SevenNet-0 (machine-learned potential) predicts that Na<sub>2</sub>TaNbO<sub>6</sub> (R3) has a G<sub>VRH</sub> of 51.42 GPa, an E<sub>Hill</sub> of 133.6 GPa, an elastic stiffness constant C<sub>11</sub> of 199.2 GPa, an elastic stiffness constant C<sub>12</sub> of 70.35 GPa, an elastic stiffness constant C<sub>13</sub> of 69.20 GPa and an elastic stiffness constant C<sub>33</sub> of 184.5 GPa.
PBE predicts that fluorite-type NiSi<sub>2</sub> ((001) plane strained biaxially by -1.2%) has a volume of 13.4 Å^3/atom. As measured, unstrained NiSi2 (Fm-3m) has a volume of 13.17 Å³/atom (diffraction).
SevenNet-l3i5 (machine-learned potential) predicts that TiMoCoAl<sub>5</sub> (P4/mmm) has an E<sub>f</sub> of -0.31 eV per atom.
LDA gives AsSbSeTe<sub>2</sub> (R3m) an E<sub>f</sub> of -0.12 eV per atom.
rVV10 predicts that AlB<sub>5</sub>As<sub>6</sub> (P-62m) has a calculated bandgap of 0.39 eV.
EDIP (force field) gives 3C-SiC a volume of 10.4 Å^3/atom. When it is measured, the volume is 10.35 Å³/atom (diffraction).
LDA predicts that polar orthorhombic ZrO<sub>2</sub> ((001) plane strained biaxially by -0.5%) has a calculated bandgap of 3.81 eV. Experiment gives unstrained ZrO2 (phase not stated) a band gap of 5.8 eV (indirect).
PBE+D3(BJ) gives tetragonal rutile SnO<sub>2</sub> a volume of 12.4 Å^3/atom. In experiments on it, the volume is 11.92 Å³/atom (diffraction).
vdW-DF-cx gives Fe<sub>2</sub>PtNi (Pmmm) a N(E) within ~0.2 eV of E<sub>F</sub> of 0.628 states/eV per atom, a Fermi velocity averaged over the Fermi surface of 4.048 10⁵ m/s, a near-E<sub>F</sub> spin polarization of -45.72 % and a maximum site-projected spin moment of 2.745 Bohr magnetons.
PBE gives Sc<sub>2</sub>MnAlO<sub>6</sub> (P4/mmm) (at 8 GPa) a volume of 9.6 Å^3/atom.
PBE predicts that CoPt<sub>2</sub>Ni<sub>2</sub> (Imm2) has a N(E) within ~0.2 eV of E<sub>F</sub> of 1.245 states/eV per atom, a near-E<sub>F</sub> spin polarization of -67.76 % and a maximum site-projected spin moment of 1.889 Bohr magnetons.
PBE+U predicts that EuIr<sub>4</sub>B<sub>4</sub> (P4<sub>2</sub>/n) has a maximum site-projected spin moment of 6.670 Bohr magnetons.
PBE+D3(BJ) gives MoReS<sub>2</sub>Te<sub>2</sub> (P3m1) a unit-cell parameter a of 3.285 angstrom, a c of 12.86 angstrom, a ρ<sub>calc</sub> of 8.311 g/cm3 and a mean nearest-neighbour distance of 2.506 angstrom.
LAK predicts that PbAl<sub>2</sub>ZrSe<sub>6</sub> (I-42m) (remark: doubtful: it includes the strain energy of another functional's geometry) has an E<sub>f</sub> of -0.62 eV per atom.
Stillinger-Weber (force field) gives Hg<sub>2</sub>ZnTe<sub>3</sub> (Imm2) a softest optical mode frequency at q = 0 (negative if unstable) of 46.67 cm^-1.
PBE gives GaSb (P4/mmm) (on the lattice of AlSb) a softest optical mode frequency at q = 0 (negative if unstable) of 79.38 cm^-1.
SCAN predicts that TaVN<sub>2</sub> (Pmm2) has an E<sub>f</sub> of -1.28 eV per atom.
PBE gives TiW (Pm-3m) (uniaxial strain ε = +1.2% along [111]) a unit-cell parameter a of 3.182 angstrom, a ρ<sub>calc</sub> of 11.95 g/cm3, a mean nearest-neighbour distance of 2.745 angstrom, a minimum first-shell distance around W of 2.745 angstrom, a distance from W to its farthest first-shell neighbor of 2.785 angstrom and a mean transverse normal strain of -0.434 %.
PBE gives CSi<sub>3</sub> (P-4m2) (at 6 GPa) a unit-cell parameter a of 3.385 angstrom, a c of 4.966 angstrom, a ρ<sub>calc</sub> of 2.809 g/cm3, a mean nearest-neighbour distance of 2.035 angstrom, a minimum first-shell distance around Si of 1.962 angstrom and a distance from Si to its farthest first-shell neighbor of 2.256 angstrom.
r2SCAN gives PrN (Fm-3m) ((001) plane strained biaxially by +0.5%) a volume of 16.4 Å^3/atom. When unstrained PrN (Fm-3m) is measured, the volume is 16.73 Å³/atom (diffraction).
GW (G₀W₀@PBE) predicts that Na2Sb2TeSe3 (Pm) (-3% biaxial strain in the (001) plane) has a calculated minimum direct band gap of 1.635 eV.
SCAN predicts that A15 Cr<sub>3</sub>Si (at 16 GPa) has a calculated bandgap of 0.00 eV. Experiment gives Cr3Si (A15, Pm-3n) at ambient pressure a band gap of 0 eV (metallic, no gap).
PBE predicts that CrTaC<sub>2</sub> (P4/mmm) has a volume of 10.3 Å^3/atom.
PBE gives half-Heusler MnPtSn a total magnetic moment per atom of 1.22 μ_B/atom. As measured, MnPtSn (F-43m) has a saturation moment per atom of 1.14 μB (C1b).